Calculated properties

Ce2O3 in P-3m1, -3% biaxial strain in the (11-20) plane / r2SCAN / computed band-gap energy: 0.00 eV [lab value: unstrained Ce2O3 (P-3m1): band gap = 2.4 eV]
zirconium cobalt palladium germanide (Zr3CoPd2Ge3) in Amm2, using the Ti3CoPd2Ge3 cell parameters / WC / DOS within ~0.2 eV of E_F: 0.658 states/eV per atom
calcium lanthanum ruthenium germanide (CaLaRu4Ge4) in P4/mmm / PBEsol+DMFT / long-time d-shell moment in the paramagnet (maximum over sites): 0.090 μB / largest unscreened (instantaneous) d-shell local moment: 1.452 μB / ratio of the quasiparticle effective mass to the band mass: 1.112
Na2FeRuO6 in R-3 / PBEsol / enthalpy of formation: -1.29 eV per atom
barium iridium oxide (Ba2IrO6) in Fm-3m, biaxially strained by +3% in the (110) plane / r2SCAN+SOC / DOS within ~0.2 eV of E_F: 0.636 states/eV per atom / total energy per atom referenced to zero strain: 8.238 meV/atom / mean biaxial stress (tension positive): 2.797 GPa
BaCu2O3 in Cmmm / PBEsol+DMFT / long-time d-shell moment in the paramagnet (maximum over sites): 0.787 μB / largest unscreened (instantaneous) d-shell local moment: 0.918 μB
SnV2S5Te in P3m1 / vdW-DF2 / volume: 23.0 Å^3/atom
Lu2TeS in R3m / r2SCAN / volume: 23.0 Å^3/atom
Se in Pnnm / r2SCAN+D3(BJ) / D_calc: 4.269 g cm⁻³ / average nearest-neighbour interatomic distance: 2.340 Å / lattice constant a: 4.712 Å / cell parameter along the b axis: 10.02 Å / lattice parameter c: 15.62 Å / average nearest-neighbor distance at the 2-coordinate Se site: 2.343 Å [lab value: Se (phase not stated): density = 4.79 g/cm³ (given as specific gravity)]
Hg5ZnSe5Te in P3, biaxially strained by +1% in the (0001) plane / PBEsol / total energy per atom referenced to zero strain: 1.256 meV/atom / mean biaxial stress (tension positive): 0.832 GPa
barium zirconium fluoride (BaZrF6) in Fm-3m, biaxially strained by -2.25% in the (110) plane / r2SCAN / volume: 23.9 Å^3/atom [lab value: unstrained BaZrF6 (Cmme): volume = 15.02 Å³/atom (293 K, diffraction)]
intermetallic MnRh2In in P4/mmm, biaxially strained by +1% in the (001) plane / r2SCAN / strain perpendicular to the (001) plane: -0.993 %
manganese sulfide (Mn2S3) in R-3c, biaxially strained by -1.5% in the (0001) plane / MACE-MPA-0 (machine-learned potential) / volume: 15.8 Å^3/atom
magnesium rhodium zinc silicide (MgRh2Zn3Si2) in P3m1 / OFR2 / DOS within ~0.2 eV of E_F: 0.187 states/eV per atom
gold indium antimonide (Au4InSb3) in Cmmm, biaxially strained by +0.75% in the (010) plane / r2SCAN / longest center-to-vertex distance in the Au coordination polyhedron: 2.881 Å / strain perpendicular to the (010) plane: -0.392 %
Cu2CdGeSe4 in I-4, using the Cu2ZnGeSe4 cell parameters / mBJ / computed band-gap energy: 0.82 eV [lab value: unstrained Cu2CdGeSe4 (α, stannite type, I-42m): band gap = 1.2 eV]
CTe2 in Cmce / r2SCAN+rVV10 / optical transition energy (median): 2.309 eV
TaRuCo2 in I4/mmm / r2SCAN / volume: 12.7 Å^3/atom
intermetallic NiAu3In in I4mm / AM05 / DOS within ~0.2 eV of E_F: 0.578 states/eV per atom
intermetallic IrRh3Pt12 in Imm2 / r2SCAN / enthalpy of formation: 0.27 eV per atom
Sc3SiCP2N in Pm / PBEsol / volume: 15.3 Å^3/atom
molybdenum cobalt silicide (Mo2Co3Si4) in Imm2, biaxially strained by +1.2% in the (001) plane / MACE-MPA-0 (machine-learned potential) / total energy per atom referenced to zero strain: 3.312 meV/atom / mean biaxial stress (tension positive): 3.149 GPa
Hf4GaGeC2 in P-6m2 / PBEsol / enthalpy of formation: -0.86 eV per atom
ytterbium bismuth oxide (Yb4Bi2O) in I4/mmm / PBEsol / lowest zone-center optical phonon frequency (negative if imaginary): 52.90 1/cm / strong-absorption edge at α = 10 × 10⁴ cm⁻¹: 1.409 eV / optical reflectance for 589 nm light: 36.32 % / refractive index at 589 nm: 3.596 / k (589 nm): 1.211 / refractive index at 193 nm: 1.263